- HfSSe (P3m1), sheet, 3 layers: DFT-r2SCAN electron band mass 0.41 mₑ
- trigonal CrMoN2 (P3m1, no. 156), Vac_N (q = 0) center (site 4 of 4), 32-site supercell, all Δμ = 0 relative to the elemental phases: DFT-r2SCAN (remark: doubtful: it includes the strain energy of another functional's geometry) formation energy E_f 1.42 eV
- monoclinic ScBAs2 (Cm, no. 8), Vac_Sc (q = 0) center (12-fold site), supercell size: 36 atoms: DFT-PBE mean radial shift ⟨Δr⟩ of the defect's first neighbours (negative if inward) 0.019 Å, max. displacement of host atoms 0.157 Å
- (100) orthorhombic Ti2AlAs surface (Imm2, no. 44), 6.9 Å thick film: RPBE density of states N(E) averaged over approximately EF ± 0.2 eV 0.973 states/eV per atom
- tetragonal MgTa2O6 (P42/mnm, no. 136): revTPSS calculated VBM–CBM gap 3.02 eV; vs experimental value: optical gap = 4.28 eV (at an unstated temperature, from the absorption edge in transmission, on a single crystal)
- cubic Fe6PtNi (Fm-3m, no. 225), Cu_Ni center, substituted fraction x = 1/4: DFT-PBE density of states N(E) averaged over approximately EF ± 0.4 eV 1.100 states/eV per atom, spin polarisation near the Fermi level -52.79 %, total magnetic moment per cell 66.53 μ_B, largest atomic spin magnetic moment 2.633 μ_B
- hexagonal Mg3ZnIn2 (P-62m, no. 189): RPBE (remark: doubtful) density of states N(E) averaged over approximately EF ± 0.4 eV 0.416 states/eV per atom
- orthorhombic K2S3 (Cmc21, no. 36): DFT-PBE (remark: doubtful: it includes the strain energy of another functional's geometry) formation energy from the elements -0.80 eV atom⁻¹; vs experimental value: formation enthalpy = -467.3 kJ/mol (powder, 298.15 K, National Bureau of Standards selected value from evaluated thermochemical measurements)
- PbSnSTe (R3m): PET-OMat-S (machine-learned potential) (remark: without LO-TO splitting) highest optical phonon frequency at Γ 161 cm^-1
- In, (111) slab, with a thickness of about 9 Å: DFT-r2SCAN (remark: doubtful) density of states at the Fermi energy 0.321 states/eV per atom
- orthorhombic PdSeS (Pca21, no. 29), Vac_Pd (q = 0) center, supercell size: 24 atoms: DFT (LDA) density of states N(E) averaged over approximately EF ± 0.4 eV 0.278 states/eV per atom
- monoclinic BaNCSI (P21/m, no. 11): MACE-MPA-0+D3(BJ) (machine-learned potential) Hill-averaged shear modulus GH 10.53 GPa, Young's modulus E in the Hill approximation 28.03 GPa, frequency of the highest optical mode at Γ in the computed cell 2101 cm^-1, Voigt-Reuss-Hill Poisson ratio ν_VRH 0.332, longitudinal wave velocity of the polycrystalline aggregate 3.253 km/s, polycrystalline transverse sound velocity 1.633 km/s
- (100) tetragonal ZrTiO4 surface (I-4m2, no. 119), 7.8 Å thick film: DFT-HSE06 calculated smallest valence-to-conduction band gap at the same k-point 4.929 eV; vs experimental value: bulk ZrTiO4 (alloy, Pbcn): band gap = 3.65 eV (diffuse reflectance at room temperature)
- monoclinic As2Se3 (C2/m, no. 12): PBE+D3(BJ) a-axis length 13.24 Å, b 3.750 Å, cell parameter along the c axis 9.274 Å, D_calc 5.611 g/cm3, mean nearest-neighbour distance 2.537 Å, β (conventional cell) 96.04 deg; vs experimental value: a = 13.37, b = 3.73, c = 9.31 Å (powder, diffraction, on the paper's own axes); As2Se3 (amorphous, glass): density = 4.69 g/cm³
- rhombohedral IrCo3GeSi3 (R3, no. 146), Au_Ir center, substituted fraction x = 1/4: DFT-PBE (remark: doubtful: it includes the strain energy of another functional's geometry) energy of substitution 2.38 eV
- orthorhombic Nb4Zn3Al6Si3 (Pmm2, no. 25): PW91 (remark: doubtful: it includes the strain energy of another functional's geometry) formation energy from the elements -0.32 eV atom⁻¹